{"compound": "PZT 75/25", "space_group": "P1", "method": "DFT (r2SCAN)", "volume [Å³ per atom]": 14}
{"compound": "PdCrTiO6", "space_group": "P42nm", "method": "r2SCAN+U", "volume [Å³ per atom]": 10}
{"compound": "Pd4Cu", "space_group": "I4/mmm", "method": "DFT (PBEsol)", "volume [Å³ per atom]": 14}
{"compound": "KLiSi2O5", "space_group": "P21", "experiment": "volume = 12.99 Å³/atom (150 K, diffraction)", "method": "DFT (r2SCAN)", "volume [Å³ per atom]": 13}